DSH gives Al₇InP₂As₆ (Pm) a theoretical width of the largest electronic gap close to EF of 2.228 eV and a theoretical ε(lowest unoccupied) − ε(highest occupied) of 2.228 eV. DFT (PBEsol) gives Ni3Ag3Sn2 (R-3m) an average DOS within approximately ±0.2 eV of the Fermi level of 0.418 states/eV per atom. r2SCAN meta-GGA predicts that Sr2Pd4As3Sb (P-4m2) has an average DOS within approximately ±0.4 eV of the Fermi level of 0.478 states/eV per atom. optPBE-vdW gives Zn at the Au position (Zn(Au)) in Ba₂Pd₄AuGe₃ (barium palladium gold germanide) (P4̄m2) (substituted fraction x = 1/4) an average DOS within approximately ±0.4 eV of the Fermi level of 0.530 states/eV per atom. HSE06 hybrid DFT gives a film, in (100) orientation, of Ca-Mg-Ga-Al compound CaMgGa₂Al (roughly 11 Å in thickness, outermost Al sites occupied by In) a theoretical band gap Eg of 0.00 eV. DFT (PBEsol) predicts that the (100) facet of Ca-Au-Ga compound CaAuGa (C2/m) (7.7 Å slab) has a vacuum work function of 2.93 eV. MS1 gives the Sc-Zr-Ga compound ScZrGa₄ (F4̄3m) an average DOS within approximately ±0.4 eV of the Fermi level of 0.396 states/eV per atom. MS0 gives GaBP₂ (P3m1) (remark: doubtful: it includes the strain energy of another functional's geometry) a ΔHf of -0.22 eV/atom. HSE06 hybrid DFT gives a neutral Pt-on-Cu antisite defect (Pt(Cu)) (next to 3 Au, 3 Cu and 6 Pt) in Pt-Au-Cu compound Pt₃Au₂Cu₄ (C2/m) (36-site supercell, all Δμ = 0 relative to the elemental phases) (remark: doubtful: it includes the strain energy of another functional's geometry) an E_f of 0.18 eV. DFT (PBEsol) gives the (101̄0) Cd₂ZnBe₃Se₃Te₃ surface (P31m) (18.3 Å slab) an average nearest-neighbor distance of 2.345 Å, a separation of the film's two opposite outermost atomic planes of 16.56 Å and a minimum distance between any two atoms of 2.137 Å. DFT (PBEsol) gives Cd substituting for Ga in NbCo2Ga (Fm-3m) (1 in 8) an average DOS within approximately ±0.4 eV of the Fermi level of 0.521 states/eV per atom, a near-EF spin polarization of 21.61 %, a net spin magnetic moment per cell of 14.98 Bohr magnetons and a max. atomic spin moment ms of 0.967 Bohr magnetons. r2SCAN meta-GGA gives a 2D sheet of Ti₂ZrMoTe₈ (titanium zirconium molybdenum telluride) (P2/m) (1-layer slab) (remark: not the ground state) a vacuum work function of 4.99 eV. DFT (PBEsol) predicts that Te (Pm-3m) has a volume of 31.3 Å3/atom. Measurements on Te (P3121) find a volume of 33.99 Å³/atom (diffraction). PET-OMat-S (machine-learned potential) gives the Co-Pd-Ni compound CoPdNi (C2/m) (remark: without LO-TO splitting) an ω_max(Γ) of 272 1/cm. HSE06 hybrid DFT gives the (100) facet of Mn-Co-Ga compound Mn₃Co₄Ga (I4/mmm) (4.0 Å slab) (remark: doubtful: it includes the strain energy of another functional's geometry) an E_surf of 1.26 J/m². r2SCAN meta-GGA gives the (112̄0) facet of Ni-Ag-Al compound NiAgAl₃ (R3m) (7.1 Å slab) an average nearest-neighbor distance of 2.549 Å, a separation of the film's two opposite outermost atomic planes of 5.671 Å and a minimum distance between any two atoms of 2.288 Å. HSE06 hybrid DFT gives the Ba-Mg-Au compound BaMg₂Au (Cmcm) (remark: doubtful: it includes the strain energy of another functional's geometry) a ΔHf of -0.46 eV/atom. HSE06 hybrid DFT predicts that the (010) facet of Pd-Ni-Au-Sn compound PdNiAu₂Sn₆ (P2₁/c) (9.6 Å slab) has a theoretical band gap Eg of 0.00 eV. DFT (PBEsol) predicts that Zn₃Hg₂S₄Se (I4̄m2) (remark: without LO-TO splitting) has an ω_max(Γ) of 300 1/cm. DFT (PBEsol) gives the (110) NbTi₂C₂N surface (I4mm) (13.0 Å slab) a vacuum work function of 3.65 eV. GAM gives Mo at the Mg position (Mo(Mg)) in antifluorite magnesium silicide (substituted fraction x = 1/16) (remark: doubtful: the moment doesn't fit the electron count, so bands are partly filled on this k-mesh) a net spin magnetic moment per cell of 2.518 Bohr magnetons and a max. atomic spin moment ms of 1.490 Bohr magnetons. PET-OMat-S (machine-learned potential) gives the (010) facet of BaYCuSe₃ (barium yttrium copper selenide) (P2₁/m) (4.1 Å slab) an E_surf of 0.43 J/m². r2SCAN meta-GGA gives the neutral Y vacancy (V(Y)) in YSc₂N₃ (yttrium scandium nitride) (P3̄m1) (24-site supercell, all Δμ = 0 relative to the elemental phases) an E_f of 9.18 eV. r2SCAN meta-GGA gives Mg substituting for Li in LiIrF6 (R-3) (1 in 4) a cell parameter a of 4.999 Å, a lattice parameter c of 13.65 Å, an average bond length at the dopant site (6 nearest neighbors) of 1.983 Å and a per-atom volume change ΔV/V0 of 0.879 %. DFT-LDA predicts that Ga at the Pb position (Ga(Pb)) (site 1 of 5) in Sn₂Pb₅S₅Se₂ (Cm) (substituted fraction x = 1/15) (remark: doubtful: it includes the strain energy of another functional's geometry) has a substitutional energy of 0.74 eV. rev-vdW-DF2 predicts that WNbS₃Te (Pm) has an average DOS within approximately ±0.4 eV of the Fermi level of 0.491 states/eV per atom. DFT (PBEsol) gives the (110) facet of ScNi₂Sb (scandium nickel antimonide) (Fm3̄m) (6.5 Å slab) (remark: doubtful) an average DOS within approximately ±0.2 eV of the Fermi level of 0.736 states/eV per atom. mBEEF gives the (100) Al₆AsSb₅ surface (C2) (12.9 Å slab) an ionization potential of 5.39 eV. BEEF-vdW predicts that the (101̄0) facet of Pd-Au-Cu-Sn compound Pd₂Au₃CuSn₆ (P3̄m1) (10.9 Å slab) (remark: doubtful: it includes the strain energy of another functional's geometry) has an E_surf of 0.71 J/m². HSE06 hybrid DFT predicts that a neutral W-on-Ir antisite (site 1 of 3) in W2Ru3Ir3 (Pm) (32-atom cell) has an average DOS within approximately ±0.4 eV of the Fermi level of 0.408 states/eV per atom. MS-B86bl gives the (100) facet of CuZrP₂ (copper zirconium phosphide) (P4/nmm) (3.6 Å slab) a vacuum work function of 4.25 eV. rSCAN predicts that K2HfH6 (P-62m) has a me* of 1.53 m₀.